Computed values

1. HfSnC2 (space group P3m1): PET-OMat-S (machine-learned potential) elastic constant C44 50.71 GPa, Poisson's ratio (Hill average) 0.315, longitudinal speed of sound in a polycrystal 5.095 km/s, transverse speed of sound in a polycrystal 2.646 km/s, elastic Debye temperature 348.4 K
2. tetragonal Cd1 Cl3 Mg2 P1 (space group P4/mmm, no. 123): GGA-PBE elastic constant C44 28.21 GPa
3. trigonal Ga6 N5 P1 (space group P3m1, no. 156): PET-OMat-S (machine-learned potential) elastic constant C44 73.75 GPa, Poisson's ratio (Hill average) 0.248, Vickers hardness (empirical estimate) 12.37 GPa, longitudinal speed of sound in a polycrystal 6.649 km/s, transverse speed of sound in a polycrystal 3.851 km/s, elastic Debye temperature 541.0 K
4. rhombohedral Ba1 Fe2 Hf1 O6 (space group R3, no. 146): SevenNet-l3i5 (machine-learned potential) elastic constant C44 32.82 GPa, Poisson's ratio (Hill average) 0.311, longitudinal speed of sound in a polycrystal 5.046 km/s, transverse speed of sound in a polycrystal 2.642 km/s, elastic Debye temperature 375.1 K
5. trigonal Cd1 N2 Si1 (space group P3m1, no. 156): SevenNet-l3i5 (machine-learned potential) elastic constant C44 44.28 GPa, Poisson's ratio (Hill average) 0.322, longitudinal speed of sound in a polycrystal 6.121 km/s, transverse speed of sound in a polycrystal 3.135 km/s, elastic Debye temperature 452.5 K
6. trigonal Mo1 N4 W2 Zr1 (space group P3m1, no. 156): PET-OMAD-S (machine-learned potential) elastic constant C44 273.0 GPa, Poisson's ratio (Hill average) 0.230, longitudinal speed of sound in a polycrystal 7.053 km/s, transverse speed of sound in a polycrystal 4.177 km/s, elastic Debye temperature 631.5 K
7. trigonal Al1 As3 In2 (space group P3m1, no. 156): MACE-MPA-0 (machine-learned potential) elastic constant C44 19.69 GPa, Poisson's ratio (Hill average) 0.320, Vickers hardness (empirical estimate) 3.470 GPa, longitudinal speed of sound in a polycrystal 4.229 km/s, transverse speed of sound in a polycrystal 2.174 km/s, elastic Debye temperature 240.4 K
8. rhombohedral Cu1 Fe1 O6 Zr2 (space group R3, no. 146): MACE-MPA-0 (machine-learned potential) elastic constant C44 41.65 GPa, Poisson's ratio (Hill average) 0.353, longitudinal speed of sound in a polycrystal 6.337 km/s, transverse speed of sound in a polycrystal 3.018 km/s, elastic Debye temperature 439.2 K
9. rhombohedral C2 Mo1 N3 Ti4 (space group R3m, no. 160): PET-MAD-S 1.6 (machine-learned potential) elastic constant C44 162.9 GPa, Poisson's ratio (Hill average) 0.266, longitudinal speed of sound in a polycrystal 8.687 km/s, transverse speed of sound in a polycrystal 4.905 km/s, elastic Debye temperature 757.1 K
10. cubic Nb1 Ti1 (space group Pm-3m, no. 221): GGA-PBEsol elastic constant C44 4.69 GPa, Poisson's ratio (Hill average) 0.470, longitudinal speed of sound in a polycrystal 4.763 km/s, transverse speed of sound in a polycrystal 1.135 km/s, elastic Debye temperature 150.9 K; vs experimental value: Ti0.5Nb0.5 (alloy): Debye temperature = 236 K (calorimetric, read from smoothed curve through measured alloy data)
11. YSc2N3 (space group P-3m1): DFT-LDA (remark: doubtful) elastic constant C44 153.1 GPa, Poisson's ratio (Hill average) 0.207, longitudinal speed of sound in a polycrystal 8.910 km/s, transverse speed of sound in a polycrystal 5.415 km/s, elastic Debye temperature 780.7 K
12. tetragonal Ag3 Au1 Cl4 (space group I4/mmm, no. 139): PET-OMat-S (machine-learned potential) elastic constant C44 5.67 GPa, Poisson's ratio (Hill average) 0.435, longitudinal speed of sound in a polycrystal 2.641 km/s, transverse speed of sound in a polycrystal 0.896 km/s, elastic Debye temperature 107.9 K
13. hexagonal Ni1 Pd1 (space group P-6m2, no. 187): MACE-MPA-0 (machine-learned potential) elastic constant C44 56.59 GPa, Poisson's ratio (Hill average) 0.329, longitudinal speed of sound in a polycrystal 4.989 km/s, transverse speed of sound in a polycrystal 2.519 km/s, elastic Debye temperature 354.2 K
14. tetragonal Ag1 Al4 Ni2 Rh1 (space group P4/mmm, no. 123): PET-OMat-S (machine-learned potential) elastic constant C44 85.78 GPa
15. rutile TiO2 (space group P42/mnm): PET-OMAD-S (machine-learned potential) elastic constant C44 116.1 GPa, Poisson's ratio (Hill average) 0.325, longitudinal speed of sound in a polycrystal 8.820 km/s, transverse speed of sound in a polycrystal 4.496 km/s, elastic Debye temperature 689.0 K; vs experimental value: C44 = 123.8 GPa (rutile, single crystal), Poisson's ratio = 0.28 (296 K, purity 99.6%, sample density 4.01 g/cm3), longitudinal speed of sound = 9.26 km/s (Voigt-Reuss-Hill average of measured elastic constants), transverse speed of sound = 5.138 km/s (rutile, single crystal, 298 K, Hill average from single-crystal constants, ultrasonic pulse), Debye temperature = 781 K (rutile, from elastic constants, averaged acoustic velocities)
16. trigonal Cd1 Hg2 Se1 Te2 (space group P3m1, no. 156): GGA-PBEsol elastic constant C44 11.93 GPa, Poisson's ratio (Hill average) 0.358, longitudinal speed of sound in a polycrystal 2.943 km/s, transverse speed of sound in a polycrystal 1.382 km/s, elastic Debye temperature 145.0 K
17. rhombohedral In1 N2 Sc1 (space group R-3m, no. 166): MACE-MPA-0 (machine-learned potential) elastic constant C44 83.40 GPa
18. Pt (space group Fm-3m): revPBE elastic constant C44 55.52 GPa, Poisson's ratio (Hill average) 0.403, longitudinal speed of sound in a polycrystal 3.842 km/s, transverse speed of sound in a polycrystal 1.547 km/s, elastic Debye temperature 207.9 K; vs experimental value: C44 = 76.5 GPa (single crystal, 300 K), Poisson's ratio = 0.39 (fcc, 293 K), longitudinal speed of sound = 4.131 km/s (298 K, quasi-isotropic), transverse speed of sound = 1.76 km/s (polycrystal), Debye temperature = 240 K (low-temperature value)
19. rhombohedral Al1 In3 P1 Sb3 (space group R3m, no. 160), using the AlIn3AsSb3 cell parameters: GGA-PBEsol elastic constant C44 19.27 GPa, Poisson's ratio (Hill average) 0.271, longitudinal speed of sound in a polycrystal 3.824 km/s, transverse speed of sound in a polycrystal 2.145 km/s, elastic Debye temperature 225.1 K
20. trigonal N1 Ta1 W1 (space group P3m1, no. 156): PET-OMAD-S (machine-learned potential) elastic constant C44 98.89 GPa, Poisson's ratio (Hill average) 0.364, longitudinal speed of sound in a polycrystal 5.044 km/s, transverse speed of sound in a polycrystal 2.330 km/s, elastic Debye temperature 336.2 K
21. Al4SbAs3 (space group P-43m): GGA-PBEsol elastic constant C44 46.45 GPa, Poisson's ratio (Hill average) 0.271, Vickers hardness (empirical estimate) 5.443 GPa, longitudinal speed of sound in a polycrystal 5.450 km/s, transverse speed of sound in a polycrystal 3.056 km/s, elastic Debye temperature 348.9 K
22. hexagonal Ge1 Pd3 Pt3 Si2 (space group P-62m, no. 189): PET-OMat-S (machine-learned potential) elastic constant C44 63.51 GPa, Poisson's ratio (Hill average) 0.379, longitudinal speed of sound in a polycrystal 4.398 km/s, transverse speed of sound in a polycrystal 1.943 km/s, elastic Debye temperature 263.8 K
23. rhombohedral As1 Ga5 P4 (space group R3m, no. 160): PET-OMAD-S (machine-learned potential) elastic constant C44 38.59 GPa
24. Mo (space group Im-3m): GGA-PBE elastic constant C44 98.76 GPa, Poisson's ratio (Hill average) 0.304, longitudinal speed of sound in a polycrystal 6.415 km/s, transverse speed of sound in a polycrystal 3.403 km/s, elastic Debye temperature 451.0 K; vs experimental value: C44 = 110 GPa (bcc, single crystal, 298 K), Poisson's ratio = 0.307, longitudinal speed of sound = 6.25 km/s (polycrystal, 295 K), transverse speed of sound = 3.4 km/s (293 K), Debye temperature = 450 K (calorimetric, low-temperature limit)
25. tetragonal Ba1 O2 S1 Ti1 (space group P4/mmm, no. 123): MACE-MPA-0 (machine-learned potential) elastic constant C44 51.17 GPa, Poisson's ratio (Hill average) 0.267, longitudinal speed of sound in a polycrystal 6.216 km/s, transverse speed of sound in a polycrystal 3.503 km/s, elastic Debye temperature 456.6 K
26. rhombohedral Ge2 S1 Se3 Sn2 (space group R-3m, no. 166): GGA-PBE elastic constant C44 51.47 GPa, Poisson's ratio (Hill average) 0.227, longitudinal speed of sound in a polycrystal 4.320 km/s, transverse speed of sound in a polycrystal 2.568 km/s, elastic Debye temperature 290.7 K
27. trigonal Se8 Sn3 Zr1 (space group P-3m1, no. 164): MACE-MPA-0+D3(BJ) (machine-learned potential) elastic constant C44 8.31 GPa, Poisson's ratio (Hill average) 0.224
28. 4H-Ag (space group P6_3/mmc, no. 194): EAM (force field) elastic constant C44 23.44 GPa
29. trigonal C1 N4 Ti4 W1 (space group P3m1, no. 156): PET-OMat-S (machine-learned potential) elastic constant C44 92.01 GPa, Poisson's ratio (Hill average) 0.262, longitudinal speed of sound in a polycrystal 7.994 km/s, transverse speed of sound in a polycrystal 4.539 km/s, elastic Debye temperature 695.3 K
30. trigonal Al1 Ga1 N1 P1 (space group P3m1, no. 156): PET-OMat-S (machine-learned potential) elastic constant C44 51.93 GPa
31. 2H-CuAlO2 (space group P6_3/mmc, no. 194): MACE-MPA-0 (machine-learned potential) elastic constant C44 37.19 GPa, Poisson's ratio (Hill average) 0.308, longitudinal speed of sound in a polycrystal 7.354 km/s, transverse speed of sound in a polycrystal 3.872 km/s, elastic Debye temperature 592.2 K
32. cubic Al1 O3 Sc1 (space group Pm-3m, no. 221): GGA-PBE elastic constant C44 126.0 GPa, Poisson's ratio (Hill average) 0.235, longitudinal speed of sound in a polycrystal 9.573 km/s, transverse speed of sound in a polycrystal 5.634 km/s, elastic Debye temperature 872.0 K; vs experimental value: Al1 O3 Sc1 (Pnma): longitudinal speed of sound = 9.25 km/s (polycrystal, bulk density 4.15 g/cm3); Al1 O3 Sc1 (perovskite, Pnma): transverse speed of sound = 5.72 km/s (isotropic aggregate value)